DFT results

crystal  symmetry  system  method  result  measured
hexagonal Li$_2$AuBi  P6$_3$/mmc  -  r2SCAN  calculated energy band gap 0.0 eV  -
CrI3  R-3  -  r2SCAN+rVV10 fit to orders  magnon bandwidth W from a fit to the energies of magnetic configurations 34 meV; Weiss constant from a fit to ordered spin states 120 K; spin-wave stiffness D from energy mapping 80 meV Å²  CrI3 (phase not stated): Curie-Weiss temperature = 70 K (powder)
hexagonal Co$_6$RhPd  P$\bar{6}$m2  -  r2SCAN  average volume per atom 12 Å³ per atom  -
Sr2Mn3As2O2  I4/mmm  -  r2SCAN+rVV10  average volume per atom 17 Å³ per atom  -
ZrOsSi  Pnma  -  r2SCAN  formation energy -0.9 eV per atom  -
rhombohedral Na$_3$AlF$_6$  R3  -  the RPA on the volume (on PBEsol's orbitals)  RPA equilibrium volume 12.14 Å³ per atom  Na3AlF6 (P21/c): volume = 11.72 Å³/atom (diffraction)
orthorhombic Cs$_2$NbVBr$_6$  Pmma  -  r2SCAN+U+rVV10  density 4.75 g cm⁻³; E$_{hull}$ (compound itself excluded from the hull) 30 meV/atom  -
NaIrGe4  I4/mcm  -  r2SCAN  average volume per atom 20 Å³ per atom  -
orthorhombic Cs$_3$Ni$_2$O$_4$  Cmcm  -  r2SCAN+rVV10  calculated energy band gap 0.0 eV  -
trigonal Sr$_3$Zn$_2$Ga$_4$  P$\bar{3}$m1  -  r2SCAN  formation energy -0.5 eV per atom  -
tetragonal KYF$_4$  P4/mmm  spin-unpolarized  PBE  density 3.59 g cm⁻³; cohesive energy E$_c$ 5.31 eV per atom  KYF4 (phase not stated): density = 3.6 g/cm³
tetragonal Li$_2$ScCu$_2$Al  P4mm  -  PBE  formation energy -0.2 eV per atom  -